Computed values

## Be$_6$Cu$_2$Pd (I4$_1$/amd), pH: 1
a Pourbaix diagram (r2SCAN+rVV10, with tabulated energies of ions and oxides) results
aqueous decomposition free energy ΔG$_{pbx}$ at 0.6 V and pH 1: 3.49 eV atom⁻¹
atomic fraction lost to dissolution or gas evolution at pH 1 and 0.6 V (excluding O and H): 89 %
V(O-containing solid products)/V(parent) at pH 1, E = 0.6 V: 0.0